DFT results

formula, space group, case, method, remark, volume [Å³/atom], experimental value
In3GaAs3Sb, Pm, -1.5% uniaxial strain along [001], hybrid DFT (HSE06), "doubtful: the k-mesh, or the interpolation on it, may be too coarse", 28.4, -
AuCrS2, R-3m, -1% biaxial strain in the (10-10) plane, DFT (r2SCAN), -, 19.1, unstrained AuCrS2 (R3m): volume 18.78 Å³/atom (diffraction)
CsK3BeBi2, "R3m, no. 160", -, DFT (r2SCAN), -, 45.1, -
WMoS3Se, P3m1, at 1 GPa, vdW-DF3-opt1, -, 17.9, -
LiTaO2, "P63/mmc, no. 194", -, DFT (r2SCAN), -, 9.5, -
ordered AlSb0.75As0.25, "R-3m, no. 166", P = 6 GPa, DFT (PBEsol), -, 20.2, -
SiS2, "P3221, no. 154", P = 3 GPa, r2SCAN-L, -, 19.9, SiS2 (I-42d) at ambient pressure: volume 21.34 Å³/atom (diffraction)
Pd5Sn, C2/m, -3% biaxial strain in the (010) plane, HSE12s, -, 15.2, -
LuPd, "Cmcm, no. 63", -, hybrid DFT (HSE06), -, 21.2, LuPd (Pm-3m): volume 19.91 Å³/atom (diffraction)
AgNCO, Cmcm, -, HSE06+D3, doubtful: it relaxed to a cell whose proportions differ from the given one's by over 8%, 15.9, -
In3NAs2, "I-4m2, no. 119", -, PET-MAD-S 1.6 (machine-learned potential), -, 23.4, -
Cd2Mg2HgZnS6, "Cm, no. 8", -, DFT (r2SCAN), -, 23.5, -
NaLi2Bi, "R3m, no. 160", -, DFT (LDA), -, 24.1, -
Na2KPO4, "I-42m, no. 121", -, MACE-MPA-0 (machine-learned potential), -, 14.6, -
Au5Pd, "R32, no. 155", -, DFT (PBEsol), -, 16.6, -
MgRuAs, P4/nmm, -, hybrid DFT (HSE06), -, 16.8, -